Computed values

Task: estimate the DFT-r2SCAN result for the point defect V_S× in tetragonal CuInSiS4 (I-4) (S-rich growth conditions).
Answer: formation energy 2.37 eV

Q: What does DFT-r2SCAN give for monoclinic Sc4O (P2/m)?
A: The bulk modulus B is 80 GPa.

Task: estimate the DFT-r2SCAN result for tetragonal Ni5Zn2Si (I4/mmm).
Answer: theoretical E_gap 0.00 eV

Task: estimate the DFT-HSE06 result for chalcopyrite ZnSnP2 (I-42d).
Answer: theoretical E_gap 1.69 eV
As measured, ZnSnP2 (I-42d) has a band gap of 1.68 eV.